HSE gives Co2PdPtNi8 (C2/m) (remark: doubtful) a volume of 12.1 Å³/atom. GGA-PBEsol predicts that Pt5NiPdSi2 (I-4m2) (+0.5% biaxial strain in the (001) plane) has a density of states within about 0.2 eV of the Fermi level of 0.673 states/eV per atom, an energy relative to the unstrained cell of 0.499 meV/atom and a mean in-plane stress, positive in tension of 0.937 GPa. vdW-DF-C09 gives Ba₂IrPtIn₄ (Amm2, no. 38) (+2% [010] uniaxial strain) a calculated band gap of 0.00 eV. vdW-DF3-opt2 predicts that ε-InSe (remark: doubtful: the gap is so narrow that the bands may be crossed or inverted) has a calculated band gap of 0.14 eV. Experimentally, it has a band gap of 1.31 eV (4 K, near-band-edge photoluminescence peak). HSE06+BSE predicts that Ca₂Ta₂O₇ (C2/m, no. 12) has a binding energy of the lowest direct exciton of 1.647 eV, an energy of the lowest bright exciton of 4.860 eV and a refractive index at 589 nm with excitons of 1.922. PET-OMAD-S (machine-learned potential) predicts that Cs₂ScI₅ (P4/mmm, no. 123) has a bulk modulus of 9 GPa. HSE predicts that Pt₂Ni₃Al₅ (P4/mmm, no. 123) has a calculated band gap of 0.00 eV. SevenNet-0 (machine-learned potential) predicts that Cs4RbAuO2S (P4/mmm) (remark: without LO-TO splitting) has a highest zone-center phonon frequency of 553 cm-1. r²SCAN predicts that Hg₂GeSiAs₄ (I4̄2m, no. 121) (same cell size and shape as Hg₂SnSiAs₄) has a mean distance to the nearest neighbour of 2.513 Å and a mean distance from the Ge site to its 4 nearest neighbours of 2.560 Å. GGA-PBEsol gives Cu₂C₃S₃ (P1̄, no. 2) (under an applied pressure of 12 GPa) a volume of 11.6 Å³/atom. optPBE-vdW predicts that COS (R3m) has a formation energy of -0.68 eV/atom. rVV10 predicts that C₄H₅NO₄Te (P1̄, no. 2) (remark: without LO-TO splitting) has a highest zone-center phonon frequency of 3138 cm-1. r2SCAN+SOC gives Zr₅Sn₂C₃ (R3̄m, no. 166) a density of states within about 0.2 eV of the Fermi level of 0.275 states/eV per atom. GGA-PBEsol gives Ga2Al4P5As (Cm) a formation energy of -0.49 eV/atom. PET-OMat-S (machine-learned potential) predicts that Cr₂CN (Ama2, no. 40) has a volume of 8.3 Å³/atom. HSE predicts that Ca₂CuInO₃S (P4/nmm, no. 129) has an onset of strong absorption (10 per μm) of 4.147 eV, a reflectance at 589 nm of 14.35 %, a refractive index at 589 nm of 2.220, an extinction coefficient at 589 nm of 0.019, a refractive index at 193 nm of 2.234 and an extinction coefficient at 193 nm of 0.833.